DFT results

ordered Na0.75Li0.25H3Si2O6 (space group P1) by DFT (PBEsol) (remark: doubtful: the cell isn't fully relaxed) => incompressibility 44 GPa
Hg4ZnS5 (space group I-4m2) by Stillinger-Weber (force field) => incompressibility 72 GPa
NbIr3AlSi (space group I4/mmm) by MACE-MPA-0 (machine-learned potential) => incompressibility 279 GPa
CsCl-type YAl by SevenNet-0 (machine-learned potential) => incompressibility 61 GPa
calcium titanium oxide (CaTi2O4) (space group Cmcm) by DFT (r2SCAN) => incompressibility 197 GPa
tantalum diarsenide (space group I4/mmm) by PET-OMat-S (machine-learned potential) => incompressibility 125 GPa
Sc3RhCu2 intermetallic (space group P-3m1) by DFT (PBEsol) => incompressibility 114 GPa
RbYTlInI6 (space group R3) by DFT (PBEsol) => incompressibility 12 GPa
ordered InP0.2As0.8 (space group I4/mmm) by DFT (PBEsol) => incompressibility 74 GPa
Sc4Ni5Zn intermetallic (space group P4/mmm) by PET-OMat-S (machine-learned potential) => incompressibility 110 GPa
lanthanum zinc silicide (LaZn3Si) (space group I4mm) by DFT (PBEsol) => incompressibility 89 GPa
MgCd3Te2Se2 (space group Cmm2) by PBEsol+D3(BJ) => incompressibility 50 GPa
strontium lanthanum zirconium oxide (SrLa2ZrO6) (space group R3) by DFT (PBEsol) => incompressibility 110 GPa
Co5Ag2Cu intermetallic (space group P3m1) by DFT (PBEsol) => incompressibility 181 GPa
ordered W0.5Mo0.5SeTe (space group Cm) by rVV10 => incompressibility 43 GPa
ordered Zr0.5Ti0.5NbMn4 (space group P3m1) by DFT (r2SCAN) (remark: doubtful: the cells may be in different spin or electronic states, so their differences needn't come from the stated change) => incompressibility 242 GPa
MnIr3 intermetallic (space group P6_3/mmc) by SevenNet-0 (machine-learned potential) (remark: not the ground state) => incompressibility 240 GPa
ordered Mg0.4Cd0.6S0.8Te0.2 (space group I-4m2) by PET-OMat-S (machine-learned potential) => incompressibility 49 GPa
CoNiCu intermetallic (space group P4mm) by DFT (PBEsol) => incompressibility 209 GPa
LiTlZnSe2 (space group C2/m) by DFT (PBEsol) => incompressibility 27 GPa
B3 aluminum antimonide by SOGGA11 => incompressibility 55 GPa; vs expt.: bulk modulus = 58.2 GPa
ordered CdSe0.125Te0.875 (space group Pmm2) by Stillinger-Weber (force field) => incompressibility 44 GPa
lithium bismuth zirconium oxide (LiBiZr2O6) (space group R3) by MACE-MPA-0 (machine-learned potential) => incompressibility 82 GPa
Mg4GaPb intermetallic (space group P4/mmm) by PET-OMat-S (machine-learned potential) => incompressibility 39 GPa
ordered Ta1.25Nb0.75C (space group Cm) by MACE-MPA-0 (machine-learned potential) => incompressibility 271 GPa
ruthenium gallium germanide (Ru6GaGe) (space group P-6m2) by PET-OMAD-S (machine-learned potential) (remark: doubtful: the cell is unstable against strain in DFT) => incompressibility 276 GPa
Cu2HgSnSe2Te2 (space group C2) by PET-OMAD-S (machine-learned potential) => incompressibility 53 GPa
La3Au2As4 (space group C2/m) by DFT (PBEsol) => incompressibility 78 GPa
hafnium vanadium oxide (HfVO4) (space group C2/m) by MACE-MPA-0 (machine-learned potential) => incompressibility 136 GPa
titanium platinum germanide (Ti2PtGe2) (space group P4/mbm) by DFT (r2SCAN) => incompressibility 162 GPa
Pt2Au2Cu3 intermetallic (space group P-1) by DFT (PBEsol) (remark: doubtful: it relaxed to a cell whose proportions differ from the given one's by over 8%) => incompressibility 196 GPa
Ti4C2GeSn (space group P-6m2) by DFT (PBEsol) => incompressibility 159 GPa